Simulation summary

compound	space group	case	functional	remark	result	lab value
BiCu3S4	#215	-	r²SCAN	-	ΔEf -0.3 eV atom⁻¹	-
CoFeTi2	#123	-	mBEEF	doubtful	average DOS within approximately ±0.2 eV of the Fermi level 0.497 states/eV per atom; average band velocity magnitude at EF 4.392 10⁵ m/s; spin polarization ratio near the Fermi energy 49.48 %; maximum spin magnetic moment on a single atom 1.331 Bohr magnetons	-
Ag2GeS2Te	Cmc21	-	MACE-MPA-0 (machine-learned potential)	without LO-TO splitting	highest Γ-point phonon frequency 345 cm-1	-
BaAl2ZrO6	R32	at 3 GPa	r²SCAN	-	effective mass of electrons 1.54 m0	-
AlMnPt2	#65	-	WC	not the ground state	magnetic moment 1.0 μ_B/atom	-
Ca2Cl6Pb	#162	P-31m site ordering, fraction of unlike pairs = 33%	HSE06+D3	-	calculated bandgap 4.6 eV	-
IrRu8	#139	-	GAM	-	ΔEf 0.1 eV atom⁻¹	-
Ag3LaZr2	#123	-	PBEsol	-	average DOS within approximately ±0.2 eV of the Fermi level 1.154 states/eV per atom	-
C8H18N2O4	#12	-	SevenNet-0+D3(BJ) (machine-learned potential)	-	cell volume per atom 8 Å³ per atom	volume 8.38 Å³/atom (298 K, diffraction)
YTiH6	Fm-3m	-	SevenNet-l3i5 (machine-learned potential)	-	VRH shear modulus G 18.72 GPa; E_Hill 50.36 GPa; elastic stiffness c11 125.1 GPa; elastic stiffness c12 18.85 GPa; elastic stiffness c44 7.62 GPa; Poisson's ratio (Hill) 0.345	-
Lu6Se5	C2/m	-1.6% biaxial strain in the (001) plane	r²SCAN	-	cell volume per atom 23 Å³ per atom	-
IrMn	#123	+1.5% biaxial strain parallel to (001)	HISS	-	average DOS within approximately ±0.4 eV of the Fermi level 0.580 states/eV per atom; spin polarization ratio near the Fermi energy -24.68 %; maximum spin magnetic moment on a single atom 4.114 Bohr magnetons	-
Cu3HgPd	#15	-	HSE06	-	average DOS within approximately ±0.2 eV of the Fermi level 0.226 states/eV per atom	-
Cu6GeSi	#25	-3% uniaxial deformation along [100], cell otherwise fixed	r²SCAN	-	spectral reflectance at 589 nm 42.32 %; refractive index n (λ = 589 nm) 2.591; imaginary refractive index (589 nm) 2.252; refractive index n (λ = 193 nm) 1.554; imaginary refractive index (193 nm) 1.986	-
AuRh7	#225	-	PBEsol	-	cell volume per atom 14 Å³ per atom	-
La2MgO4	#64	-	PBEsol	-	effective mass of electrons 1.26 m0	-
AsGaO4	#14	-	TASK	-	effective mass of electrons 0.33 m0	-
Al4As3B2N3	#8	-	PBEsol	-	cell volume per atom 15 Å³ per atom	-
MoN3VZr	#107	-	r²SCAN	doubtful: a missing or small moment may come from starting with too little spin, or none	average DOS within approximately ±0.2 eV of the Fermi level 0.419 states/eV per atom	-
LaOScSe2	#129	-	vdW-DF2	-	ΔEf -2.6 eV atom⁻¹	-
SeSnTe	-	nanosheet, isotropic in-plane strain of +1%	HSE06	-	electron affinity 5.6 eV	-
kyanite (Al2O5Si)	#2	-1.2% biaxial strain parallel to (100)	r²SCAN	-	cell volume per atom 9 Å³ per atom	unstrained Al2O5Si (P-1): volume 9.13 Å³/atom (diffraction)
GaHgMn2	#123	using the Mn2ZnGa cell parameters	PBEsol	-	average DOS within approximately ±0.2 eV of the Fermi level 0.429 states/eV per atom; average band velocity magnitude at EF 3.650 10⁵ m/s; spin polarization ratio near the Fermi energy -35.48 %; maximum spin magnetic moment on a single atom 2.490 Bohr magnetons	-
CuPd2Zr	#139	-	MS0	-	average DOS within approximately ±0.2 eV of the Fermi level 0.370 states/eV per atom; average band velocity magnitude at EF 5.371 10⁵ m/s	-
O	Cmcm	started as P-1	TASK	-	calculated bandgap 1.3 eV	-
WMg6	Fm-3m	-	HSE06	-	average DOS within approximately ±0.2 eV of the Fermi level 0.643 states/eV per atom	-
AlIn4N5	#8	-1% biaxial strain parallel to (001)	GFN1-xTB (tight binding)	-	strain energy 1.229 meV/atom; average in-plane stress (tensile positive) -1.225 GPa	-
BiSbSe2Te	#166	-	r²SCAN+rVV10	doubtful: it includes the strain energy of another functional's geometry	ΔEf -0.3 eV atom⁻¹	-
H2Mn2O3	P-3m1	on the lattice of H2Zn2O3	MS-B86bl	-	maximum spin magnetic moment on a single atom 4.538 Bohr magnetons	-
In7Pb5	Pmm2	-	SOGGA11	-	average DOS within approximately ±0.4 eV of the Fermi level 0.483 states/eV per atom	-
Ca2AuO2I	R-3m	+1.5% biaxial strain in the (10-10) plane, other dimensions held	WC	-	calculated smallest valence-to-conduction band gap at the same k-point 2.626 eV	-
CdCo2MgTe4	#119	-	HSE06	-	calculated bandgap 0.0 eV	-